Simulation summary

Formula, Symmetry, Case, Method, Remark, Result, expt.
Sr2Pd4As2SbP, P4mm, +2.4% biaxial strain in the (100) plane, rSCAN, -, theoretical band gap 0.00 eV, -
cubic HfO2, Fm-3m, -, PET-OMAD-S (machine-learned potential), -, volume 10.6 A^3/atom, volume 11.15 Å³/atom (diffraction)
monoclinic TiPdS4, P2/m, -, HSEsol, "doubtful: the step to a band edge, which was taken from another method's bands, may not hold here", theoretical Eg^dir 0.772 eV, -
MoReSe3Te, P3m1, -, rev-vdW-DF2, -, density of states N(E) averaged over approximately EF ± 0.2 eV 0.575 states/eV per atom; largest local spin magnetic moment μ_spin 0.001 μB, -
rhombohedral ZnSnO3, R32, (0001) in-plane biaxial strain of +1.2%, RPBE, -, theoretical Eg^dir 1.147 eV, "unstrained ZnSnO3 (R-3): optical gap 3.7 eV (at an unstated temperature, by optical absorption)"
orthorhombic Au4NiIn2Sn, Pmm2, -, GGA-PBEsol, -, theoretical band gap 0.00 eV, -
Sn5C3Ge2, P3m1, -, GGA-PBEsol, -, density of states N(E) averaged over approximately EF ± 0.2 eV 0.242 states/eV per atom, -
cubic SbNi6PO12, F-43m, -, PBE+U, -, largest local spin magnetic moment μ_spin 1.680 μB, -